Simulation summary

crystal	space group	case	functional	result	experimental value
low cristobalite (silicon dioxide)	-	-	optB86b-vdW	calculated E_g^dir 5.627 eV	SiO2 (P42/mnm): optical gap = 8.75 eV (single crystal, 290 K, optical absorption threshold)
trigonal CsNaCd2Sb2	P-3m1	ε_[1-100] = -1.5%, uniaxial	hybrid DFT (HSE06)	calculated E_g^dir 0.522 eV	-
B-tantalum(V) oxide	-	+1.5% biaxial strain in (001), no Poisson relaxation	GW (G0W0@r²SCAN)	calculated E_g^dir 4.705 eV	unstrained Ta2O5 (Amm2): band gap = 4.0 eV (powder, diffuse reflectance)
AgAu3In4O8	R-3m	-	hybrid DFT (HSE06)	calculated E_g^dir 1.259 eV	-
orthorhombic AgAlZr2O6	Pmm2	-	HSE06@PBE	calculated E_g^dir 3.167 eV	-
rhombohedral Zn3Al2S5Se	R3	(0001) biaxial strain, ε = +1%	DFT (PBEsol)	calculated E_g^dir 2.274 eV	-
orthorhombic Cd2Hg2SeTe3	Fmm2	-	TASK	calculated E_g^dir 0.770 eV	-
tetragonal ordered Mg0.6Hg0.4Se	I-4m2	+1.5% biaxial strain in (001), no Poisson relaxation	hybrid DFT (HSE06)	calculated E_g^dir 1.378 eV; strain energy E_s 4.298 meV per atom; average in-plane normal stress (+ tensile, − compressive) 1.528 GPa	-
monoclinic Sr4MgZnSb4	Cm	(001) biaxial strain, ε = -1.5%	hybrid DFT (HSE06)	calculated E_g^dir 1.354 eV	-
cubic caesium hexafluorosilicate	Fm-3m	(111) biaxial strain, ε = -2%	sX-LDA	calculated E_g^dir 9.406 eV	-
monoclinic Si2HCl5	P21/c	ε = +3.6% along [001], all other strain components zero	HSE06+D3	calculated E_g^dir 6.216 eV	-
monoclinic sulphur	P21/c	-	HSE12s	calculated E_g^dir 3.627 eV	-